Computed values

La6MoO12 (R-3), at 2 GPa by DFT-PBEsol → ε(0) 26.9
Al3 As2 Bi5 In4 (R3m, no. 160) by DFT-PBEsol (remark: without LO-TO splitting) → maximum zone-center phonon frequency (no LO-TO splitting) 331 1/cm
Ga1 In5 N6 (P2/m, no. 10) by DFT-PBEsol → Debye temperature from elastic constants 473.0 K
tetragonal zircon bismuth orthovanadate, +2.25% biaxial strain in the (001) plane, other dimensions held by DFT-PBEsol → minimum optical phonon frequency ω_min at the Γ point (imaginary modes negative) 34.42 1/cm
Ag1 Au4 In1 (C2/m, no. 12) by hybrid DFT (HSE06) → mean density of states in a window of roughly ±0.2 eV centred on EF 0.267 states/eV per atom, Hill shear modulus 22.70 GPa, modulus of elasticity (Hill average) 64.07 GPa, Poisson's ratio (Voigt–Reuss–Hill average) 0.411, speed of sound (longitudinal, polycrystalline) 3.127 km/s, transverse sound velocity vt of the polycrystalline aggregate 1.214 km/s
Mg1 O2 Zn1 (Cmmm, no. 65), +0.75% biaxial strain in the (001) plane by DFT (r2SCAN) → κl,avg (300 K) 28.86 W/m-K, isotopically pure lattice thermal conductivity κ_pure at 300 K, averaged over x, y and z 30.62 W/m-K
TiTaNi (Fmmm) by DFT (r2SCAN) → volume per atom 15.0 Å³/atom
Ga2 Pd2 Sc1 Y1 (P3̄m1, no. 164) by r²SCAN+SOC → mean density of states in a window of roughly ±0.2 eV centred on EF 0.531 states/eV per atom
In1 N3 Sc2 (Immm, no. 71), +1% uniaxial strain along [100] by DFT-PBEsol → strain energy 1.190 meV atom⁻¹, uniaxial stress (tension positive) 3.454 GPa
Ba1 Cu2 Si2 Sr1 (P3̄m1, no. 164) by DFT (r2SCAN) → E_form -0.34 eV/atom
InCrO2 (R-3m) by DFT-PBEsol → E_form -1.54 eV/atom
Co1 La1 O6 Po1 (P312, no. 149) by hybrid DFT (HSE06) → minimum optical phonon frequency ω_min at the Γ point (imaginary modes negative) 113.8 1/cm
magnesium metastannate (P2₁/m, no. 11), -1.5% biaxial strain in the (001) plane by optB88-vdW → calculated Eg 1.40 eV; vs expt.: MgSnO3 (phase not stated): optical gap = 3.38 eV (film, direct allowed, spray-deposited from 1:1 Mg:Sn solution, annealed at 500 C, Tauc plot)
In1 Mn1 Pd2 (Fm3̄m, no. 225), -0.75% biaxial strain in the (001) plane by DFT (LDA) → net magnetic moment μ 0.99 μ_B/atom
Sc2SeS (R-3m) by PET-OMat-S (machine-learned potential) → Debye temperature from elastic constants 389.8 K
Al1 In6 P6 Sb1 (R3m, no. 160) by MACE-MPA-0 (machine-learned potential) → minimum optical phonon frequency ω_min at the Γ point (imaginary modes negative) 26.14 1/cm
Ag1 F4 La1 (P4/mmm, no. 123) by PET-MAD-S 1.6 (machine-learned potential) → volume per atom 15.8 Å³/atom
Zn2Ge2P3Sb (C2) by DFT-PBEsol → harmonic mean of the directional hole effective masses 0.153 m_0, Hill shear modulus 43.59 GPa, modulus of elasticity (Hill average) 109.1 GPa, Poisson's ratio (Voigt–Reuss–Hill average) 0.251, speed of sound (longitudinal, polycrystalline) 5.267 km/s
Bi2 Cs2 K2 Zn1 (R3̄m, no. 166) by DD-r²SCANH → calculated Eg 1.50 eV
Cd3 Mg2 Se2 Te3 (R3m, no. 160) by DFT-PBEsol → harmonic mean of the directional hole effective masses 0.274 m_0
Ni3 Sn1 (P6₃/mmc, no. 194), +2.4% uniaxial strain along [1-100] by HSEsol+SOC → calculated Eg 0.00 eV; vs expt.: unstrained Ni3 Sn1 (P63/mmc): band gap = 0 eV (metallic, no gap)
Be1 Se2 Zn1 (P4̄m2, no. 115) by RPA@r²SCAN → E_form -0.94 eV/atom
Ni3 Sb1 (Pm3̄m, no. 221) by DFT (r2SCAN) → mean density of states in a window of roughly ±0.2 eV centred on EF 0.864 states/eV per atom, avg. Fermi velocity vF 2.832 10⁵ m/s
Br6 Mo1 (P3̄1m, no. 162), at 4.5 GPa by HSE06+D3(BJ) → calculated Eg 0.37 eV